- orthorhombic MnAlO2(BO3) in Cmc21, #36: r²SCAN+U calculated band gap E_g 2.06 eV
- W2Te3 in R-3: r²SCAN+rVV10 calculated band gap E_g 0.00 eV
- stishovite (SiO2) in P42/mnm: PBE0 calculated band gap E_g 8.54 eV; vs observed: optical gap = 8.75 eV (single crystal, 290 K, optical absorption threshold)
- hexagonal BiHg3Se4Br in P63mc, #186: DD-r²SCANH with spin-orbit coupling calculated band gap E_g 1.74 eV
- Ni3VO5 in P63/mmc: r²SCAN+U calculated band gap E_g 0.00 eV
- ZnTi2GeS6 in Cm: r²SCAN+rVV10 calculated band gap E_g 0.00 eV
- orthorhombic MgB2O4 in Cmce, #64: HSE06 calculated band gap E_g 7.50 eV
- tetragonal Y2Be2ZrO7 in P-421m, #113: HSE06 calculated band gap E_g 5.70 eV
- Zn2AuInO4 in R3m: HSE06 calculated band gap E_g 1.05 eV
- Mg3Mo2H18 in P-3: r²SCANh calculated band gap E_g 4.97 eV
- tetragonal Y2BeO4 in I4/mmm, #139: HSE06 calculated band gap E_g 3.67 eV
- tetragonal SeBr2 in P42/mnm, #136: r2SCAN calculated band gap E_g 1.14 eV
- tetragonal Cs2SbH in P4/nmm, #129: r²SCAN+rVV10 calculated band gap E_g 1.23 eV
- orthorhombic KMn3Fe2O8(OH)3 in Cmc21, #36: r²SCAN+U calculated band gap E_g 1.83 eV
- SrZr2N2S2 in R-3m: HSE06 calculated band gap E_g 2.37 eV
- YCoSi2 in R-3m: r2SCAN calculated band gap E_g 0.00 eV